FeF2 (space group C2/m) by r²SCAN+U (remark: the magnetic order is undecided) → largest atomic moment 3.51 μB, magnetisation 1.22 T, lead of parallel spins over the best other order 0.0 meV per magnetic atom; vs measured: FeF2 (amorphous): saturation moment per atom = 1.3 μB (film, approximate; saturated at high field, below 21 K, magnetization); FeF2 (rutile, P42/mnm): ordered moment = 3.93 μB (single crystal, for Fe, high-energy nonresonant magnetic x-ray diffraction)
NaGdGeO4 (space group Pnma) by r²SCAN+rVV10 (remark: the magnetic order is undecided) → largest atomic moment 6.84 μB, magnetisation 0.00 T, lead of parallel spins over the best other order 0.0 meV per magnetic atom; vs measured: saturation moment per atom = 1.01 μB (polycrystal, in a saturating field, 0.4 K, saturation magnetisation in fields up to 7 T)
Ba2NiF6 (space group I4/mmm) by r²SCAN+rVV10 → largest atomic moment 1.66 μB, magnetisation 0.00 T, lead of parallel spins over the best other order -80 meV per magnetic atom; vs measured: ordered moment = 1.9 μB (tetragonal, for Ni, 4.2 K)
KTl2MoF6 (space group Fm-3m) by DFT-PBE → largest atomic moment 1.68 μB, magnetisation 0.00 T, lead of parallel spins over the best other order 0.0 meV per magnetic atom
Ba5Mn2O7 (space group P-1) by r²SCAN+U → largest atomic moment 3.82 μB, magnetisation 0.00 T, lead of parallel spins over the best other order -115.2 meV per magnetic atom
Fe2CoRuSb8 (space group P2/m) by DFT-r2SCAN (remark: the magnetic order is undecided) → largest atomic moment 1.52 μB, magnetisation 0.00 T, size of the spin polarisation at Fermi level 0.0 %, lead of parallel spins over the best other order -11 meV per magnetic atom
Fe3CrO6 (space group R-3) by DFT-HSE06 → largest atomic moment 3.96 μB, magnetisation 0.23 T, lead of parallel spins over the best other order -188 meV per magnetic atom
CsCuVF6 (space group C2/c) by r²SCAN+U → largest atomic moment 1.49 μB, magnetisation 0.00 T, lead of parallel spins over the best other order -28 meV per magnetic atom
TlMnTe2 (space group R3m) by DFT-r2SCAN → largest atomic moment 4.16 μB, magnetisation 0.40 T, size of the spin polarisation at Fermi level 87 %, lead of parallel spins over the best other order 62 meV per magnetic atom
VF4 (space group Cmce) by r²SCAN+U+rVV10 → largest atomic moment 0.75 μB, magnetisation 0.00 T, lead of parallel spins over the best other order -11 meV per magnetic atom
CoMnO3 (space group R-3) by DFT-r2SCAN → largest atomic moment 2.47 μB, magnetisation 0.00 T, lead of parallel spins over the best other order -110 meV per magnetic atom; vs measured: saturation magnetisation = 0.161 T (ilmenite, 298 K)
CuMnCl4 (space group I-4) by DFT-PBE → largest atomic moment 3.56 μB, magnetisation 0.25 T, lead of parallel spins over the best other order 6 meV per magnetic atom
Li2FeN2 (space group Ibam) by r²SCAN+rVV10 → largest atomic moment 2.29 μB, magnetisation 0.00 T, lead of parallel spins over the best other order -234 meV per magnetic atom
TlCu3Ga4O12 (space group C2/m) by DFT-r2SCAN → largest atomic moment 0.99 μB, magnetisation 0.00 T, lead of parallel spins over the best other order -9 meV per magnetic atom
Fr3MnO4 (space group P21/m) by r²SCAN+U → largest atomic moment 1.56 μB, magnetisation 0.00 T, lead of parallel spins over the best other order -1 meV per magnetic atom
CaCo3O5 (space group Cmcm) by DFT-r2SCAN → largest atomic moment 2.37 μB, magnetisation 0.00 T, lead of parallel spins over the best other order -25 meV per magnetic atom
Mn2CoSn2 (space group Ibam) by DFT-r2SCAN → largest atomic moment 3.81 μB, magnetisation 0.00 T, size of the spin polarisation at Fermi level 0.0 %, lead of parallel spins over the best other order -61.9 meV per magnetic atom
MnFe (space group P4/mmm) by DFT-r2SCAN → largest atomic moment 3.50 μB, magnetisation 1.15 T, size of the spin polarisation at Fermi level 29 %, lead of parallel spins over the best other order -117 meV per magnetic atom
K5PdSb2 (space group R-3m) by DFT-r2SCAN (remark: the magnetic order is undecided) → largest atomic moment 0.26 μB, magnetisation 0.00 T, size of the spin polarisation at Fermi level 0.0 %, lead of parallel spins over the best other order -1 meV per magnetic atom
VCl2·2H2O (space group C2/m) by r²SCAN+U+rVV10 → largest atomic moment 2.24 μB, magnetisation 0.00 T, lead of parallel spins over the best other order -24 meV per magnetic atom
MnFe2TiS4 (space group P-42m) by DFT-r2SCAN → largest atomic moment 4.08 μB, magnetisation 0.00 T, lead of parallel spins over the best other order -11 meV per magnetic atom
Fe3(HPO4)2(OH)5·H2O (space group P1) by r²SCAN+rVV10 → largest atomic moment 3.92 μB, magnetisation 0.23 T, lead of parallel spins over the best other order -111 meV per magnetic atom
Pb3EuCl8 (space group R-3m) by r²SCAN+rVV10 (remark: the magnetic order is undecided) → largest atomic moment 6.82 μB, magnetisation 0.23 T, size of the spin polarisation at Fermi level 76 %, lead of parallel spins over the best other order 0.0 meV per magnetic atom
LiNiP3O9 (space group R3) by r²SCAN+U (remark: the magnetic order is undecided) → largest atomic moment 1.73 μB, magnetisation 0.12 T, lead of parallel spins over the best other order 0.0 meV per magnetic atom
LaMnGeH (space group P4/nmm) by DFT-r2SCAN → largest atomic moment 3.83 μB, magnetisation 0.00 T, size of the spin polarisation at Fermi level 0.0 %, lead of parallel spins over the best other order -279 meV per magnetic atom
CaN (space group C2/m) by DFT-HSE06 → largest atomic moment 0.27 μB, magnetisation 0.00 T, lead of parallel spins over the best other order -121 meV per magnetic atom
FeOCl (space group P4/nmm) by r²SCAN+U+rVV10 → largest atomic moment 3.85 μB, magnetisation 0.00 T, lead of parallel spins over the best other order -149.8 meV per magnetic atom
YCo5 (space group Cmmm) by DFT-r2SCAN → largest atomic moment 1.89 μB, magnetisation 1.12 T, size of the spin polarisation at Fermi level 65 %; vs measured: YCo5 (P6/mmm): ordered moment = 1.72 μB (for Co, polarized neutron diffraction), saturation magnetisation = 1.061 T
Mg2VF6 (space group P42/mnm) by DFT-r2SCAN (remark: the magnetic order is undecided) → largest atomic moment 2.26 μB, magnetisation 0.34 T, lead of parallel spins over the best other order 0.0 meV per magnetic atom
GdClF (space group R3m) by r²SCAN+rVV10 → largest atomic moment 7.11 μB, magnetisation 0.00 T, lead of parallel spins over the best other order -1 meV per magnetic atom
NaMnSnS4 (space group P2/m) by DFT-PBE → largest atomic moment 3.38 μB, magnetisation 0.27 T, size of the spin polarisation at Fermi level 52 %, lead of parallel spins over the best other order 5 meV per magnetic atom
Rb2CrMnAs2 (space group Pccm) by r²SCAN+rVV10 → largest atomic moment 4.02 μB, magnetisation 0.00 T, size of the spin polarisation at Fermi level 0.0 %, lead of parallel spins over the best other order -173 meV per magnetic atom